Calculated properties

| compound | space group | case | measured | functional | remark | result |
|---|---|---|---|---|---|---|
| In2Al5As5Sb2 | #160 | - | - | PBE | doubtful: the gap is so narrow that the bands may be inverted | hole mass (harmonic mean over directions) 0.121 m_e |
| TaNbP2 | P4/mmm | - | - | PBEsol | doubtful | density of states within about 0.2 eV of the Fermi level 0.683 states/eV per atom; mean Fermi velocity 6.250 10⁵ m/s |
| cubic perovskite strontium ferrate(IV) | #221 | - | saturation moment per atom = 0.7 μB (in a saturating field, 4 K, pulsed-field magnetization along [111]) | PBE | - | net moment 0.68 μB/atom |
| ilmenite-type zinc metastannate | #148 | (0001)-plane biaxial strain: +3%, cell clamped out of plane | unstrained ZnSnO3 (R-3): band gap = 3.7 eV (powder, optical absorption) | HSE06 | - | computed smallest direct gap 2.906 eV |
| zinc(II) oxide | #194 | - | - | PBE+D3(BJ) | - | energy relative to the zinc blende structure 259.1 meV/atom |
| Bi2InSbS6 | - | nanosheet | - | r2SCAN | - | mean distance to the nearest neighbour 2.663 Å; height between the outermost atoms 6.464 Å; lattice constant a 3.927 Å; lattice constant b 6.861 Å; mean distance from the S site to its first shell of neighbours 2.796 Å |
| gallium(III) phosphide | #194 | - | GaP (F-43m): volume = 20.24 Å³/atom (diffraction) | GFN1-xTB (tight binding) | doubtful: it relaxed to a cell whose proportions differ from the given one's by over 8% | volume 30.7 Å³/atom |
| PbMgSeTe | #156 | - | - | PBE | - | mean electron mass 0.39 m_e |